{"formula": "ScAuAg", "sg": "I4mm", "case": "(110) slab, thickness t = 12.4 Å", "xc": "r2SCAN+SOC", "remark": "doubtful: it includes the strain energy of another functional's geometry", "surface energy [J/m2]": 1.22}
{"formula": "MgScCrS₄", "sg": "Imma", "case": "neutral scandium antisite on the magnesium site (ScMg), periodic cell with 28 atoms", "xc": "B3LYP", "computed widest gap near the Fermi level [eV]": 1.889, "computed gap between filled and empty levels [eV]": 0.000, "net spin moment of the cell [μB]": 13, "largest spin moment on one atom [μB]": 3.131}
{"formula": "Cd4ZnSeTe4", "sg": "Cm", "case": "(010) surface, 4.5 Å film", "xc": "r2SCAN+D4", "computed smallest direct gap [eV]": 2.430}
{"formula": "Ba₂SrPb₂Nb₄O₁₅", "sg": "P3m1", "xc": "hybrid DFT (HSE06)", "computed band gap [eV]": 4.19}
{"formula": "K₂LaYO₄", "sg": "P2/m", "case": "strontium replacing potassium (SrK) (site 2 of 2), 1 of 8 replaced", "xc": "r2SCAN+SOC", "substitution energy [eV]": 0.04}
{"formula": "SrLaRu₂Si₂", "sg": "P4mm", "case": "neutral silicon vacancy defect (VSi) (site 2 of 2), 24-atom supercell, elemental reference states", "xc": "PET-OMat-S (machine-learned potential)", "defect formation energy [eV]": 3.61}
{"formula": "Ti₆PdAu", "sg": "Pm3̄", "case": "neutral palladium vacancy defect (VPd), periodic cell with 32 atoms", "xc": "HSEsol", "density of states within about 0.4 eV of the Fermi level [states/eV per atom]": 0.713}
{"formula": "Pt₃Ga", "sg": "I4/mcm", "xc": "TM", "computed band gap [eV]": 0.00}
{"formula": "CaIrGa₃", "sg": "I4mm", "xc": "optB88-vdW", "remark": "doubtful: it includes the strain energy of another functional's geometry", "energy of formation [eV/atom]": -0.49}
{"formula": "RbCuO₂", "sg": "Cmcm", "case": "(100) slab, thickness t = 9.7 Å", "xc": "HISS", "electron affinity [eV]": 1.98}
{"formula": "SnSi₃CGe₃", "sg": "Pmm2", "case": "nitrogen replacing carbon (NC), 1 of 4 replaced", "xc": "hybrid DFT (HSE06)", "remark": "doubtful: it includes the strain energy of another functional's geometry", "substitution energy [eV]": -1.55}
{"formula": "TiAu2", "sg": "I4/mmm", "case": "W substituting for Ti, 1 in 9", "xc": "PBEsol+DMFT", "largest lasting moment of a d shell in the paramagnet [μB]": 0.510, "largest instantaneous moment of a d shell [μB]": 1.702}
{"formula": "Rh₇Co₂", "sg": "P3̄1m", "case": "(0001) slab, thickness t = 12.8 Å", "xc": "optB86b-vdW", "remark": "not the ground state", "net moment [μB/atom]": 0.63}
{"formula": "Rb2AgAuH6", "sg": "I4/mmm", "case": "(100) surface, 8.7 Å film", "xc": "MS-PBEl", "ionization energy [eV]": 4.75}
{"formula": "Sc₂Mo₂C₃", "sg": "P1̄", "xc": "DFT-LDA", "density of states within about 0.4 eV of the Fermi level [states/eV per atom]": 0.392}
{"formula": "CaNiSi3", "sg": "I4mm", "case": "neutral Ni vacancy, 25-atom cell", "xc": "hybrid DFT (HSE06)", "density of states within about 0.4 eV of the Fermi level [states/eV per atom]": 0.247}
{"formula": "ScBiTe3", "case": "neutral Sc vacancy in a sheet, 35-atom cell", "xc": "WC", "remark": "doubtful", "work function [eV]": 5.84}
{"formula": "RuRhAlSi", "sg": "F4̄3m", "case": "(110) slab, thickness t = 6.2 Å", "xc": "hybrid DFT (HSE06)", "work function [eV]": 4.74}
{"formula": "Sc₅Pd₄Si₆", "sg": "C2/m", "xc": "AM05", "density of states within about 0.4 eV of the Fermi level [states/eV per atom]": 0.346}
{"formula": "Co₂NiCu", "sg": "I4̄m2", "case": "neutral cobalt vacancy defect (VCo) (site 2 of 2), 32-atom supercell, elemental reference states", "xc": "DFT (r2SCAN)", "defect formation energy [eV]": 1.63}
{"formula": "MgSc₅Zn₄", "sg": "P4/mmm", "case": "(110) slab, thickness t = 9.3 Å", "xc": "hybrid DFT (HSE06)", "density of states within about 0.2 eV of the Fermi level [states/eV per atom]": 0.821}
{"formula": "TiPd₅Si", "sg": "P4/mmm", "case": "neutral palladium antisite on the silicon site (PdSi), 28-atom supercell, elemental reference states", "xc": "hybrid DFT (HSE06)", "remark": "doubtful: it includes the strain energy of another functional's geometry", "defect formation energy [eV]": 3.09}
{"formula": "Sc₈PdCu₂", "sg": "C2/m", "xc": "hybrid DFT (HSE06)", "computed band gap [eV]": 0.00}
{"formula": "IrRhCoAl3", "sg": "P4mm", "xc": "PET-OMat-S (machine-learned potential)", "energy of formation [eV/atom]": -0.88}
{"formula": "Zn₄CdIn₃Ga₄", "sg": "I4mm", "xc": "DFT (r2SCAN)", "energy of formation [eV/atom]": 0.08}
{"formula": "Zr4PdAu", "sg": "P4/mmm", "case": "neutral Pd vacancy, 24-atom cell", "xc": "PBEsol+DMFT", "largest lasting moment of a d shell in the paramagnet [μB]": 0.031, "largest instantaneous moment of a d shell [μB]": 0.798}
{"formula": "SrBi₂O₄", "sg": "C2/m", "xc": "rVV10", "lattice constant a [Å]": 19.34, "lattice constant b [Å]": 4.398, "lattice constant c [Å]": 6.104, "β of the conventional cell [°]": 94.07, "lab value": "a = 19.301, b = 4.356, c = 6.105 Å (X-ray powder diffraction, on the paper's own axes)"}
{"formula": "SrCu₃Ge₂", "sg": "C2/m", "case": "(100) slab, thickness t = 7.1 Å", "xc": "hybrid DFT (HSE06)", "work function [eV]": 3.73}
{"formula": "TiPdSi", "sg": "P6̄2m", "xc": "r2SCAN+SOC", "energy of formation [eV/atom]": -0.84}
{"formula": "MnRh", "sg": "Pm3̄m", "xc": "DFT (PBEsol)", "lattice constant a [Å]": 2.987, "lab value": "a = 3.044 Å (β, CsCl type)"}
{"formula": "CaF2-type platinum dialuminide", "case": "cadmium replacing platinum (CdPt), 1 of 16 replaced", "xc": "DFT (r2SCAN)", "lattice constant a [Å]": 5.927, "mean distance from the doped site to its 8 nearest neighbours [Å]": 2.724, "change in volume per atom [%]": 1.163}
{"formula": "Ir₂Rh", "sg": "P4/mmm", "case": "neutral rhodium vacancy defect (VRh), 54-atom supercell, Ir-rich conditions", "xc": "DFT (PBEsol)", "defect formation energy [eV]": 2.30}